{"formula": "chalcopyrite CuBS2", "case": "Re_Cu center, 25% Re doping", "observed": "undoped CuBS2 (I-42d): band gap = 3.61 eV (powder, UV-Vis diffuse reflectance)", "xc": "HSE06", "calculated width of the largest electronic gap close to EF [eV]": 0.285, "calculated E_gap (HOMO-LUMO) [eV]": 0.285}
{"formula": "CoNiAl6", "sg": "#160", "xc": "MACE-MPA-0 (machine-learned potential)", "formation energy per atom [eV/atom]": -0.1}
{"formula": "wolframite-type ScNbO4", "sg": "P2/c", "case": "K substituting for Sc, 1 in 8", "xc": "HSE06", "substitution energy [eV]": 10.6}
{"formula": "Zr8Sn2C4SbAs", "sg": "#44", "xc": "r²SCAN", "calculated bandgap energy [eV]": 0.0}
{"formula": "BeZnS2", "sg": "#8", "xc": "PBEsol+D3", "calculated bandgap energy [eV]": 2.7}
{"formula": "BaMgPdZn", "sg": "#160", "case": "In_Mg center, on 1 of 8 sublattice sites", "xc": "r²SCAN", "length of lattice vector a [Å]": 4.643, "c-axis lattice parameter [Å]": 17.08, "average bond length at the dopant site (6 nearest neighbors) [Å]": 2.748, "ΔV_atom/V_atom [%]": 0.293}
{"formula": "DyCuAs2", "sg": "#129", "case": "(100) slab, 3.9 Å thick film", "xc": "GGA-PBEsol", "mean nearest-neighbour distance [Å]": 2.540, "film thickness t from the outermost nuclear positions [Å]": 3.409, "closest atom–atom distance [Å]": 2.380}
{"formula": "BaPt2GeBi", "sg": "#11", "case": "(010) slab, 9.3 Å thick film", "xc": "HISS+SOC", "workfunction [eV]": 3.6}
{"formula": "Ba3FeSn2O9", "sg": "P-3m1", "case": "neutral Ba vacancy (site 1 of 2), 30-atom cell", "xc": "HSE03", "total spin magnetic moment of the cell [μB]": 6, "maximum site-projected spin moment [μB]": 3.135}
{"formula": "Sr4Sn2Bi5", "sg": "#2", "xc": "r²SCAN", "length of lattice vector a [Å]": 4.693, "length of lattice vector b [Å]": 8.161, "c-axis lattice parameter [Å]": 10.11}
{"formula": "VTc", "sg": "#221", "case": "(110) slab, 6.3 Å thick film", "xc": "r²SCAN", "mean nearest-neighbour distance [Å]": 2.541, "film thickness t from the outermost nuclear positions [Å]": 4.098, "closest atom–atom distance [Å]": 2.541}
{"formula": "ScPd5Ag2", "case": "(100) thin film, approximately 8 Å in thickness, {110}-oriented in the parent tetragonal frame, zinc in place of the outermost silver", "xc": "HSE12", "density of states N(E) averaged over approximately EF ± 0.2 eV [states/eV per atom]": 0.148}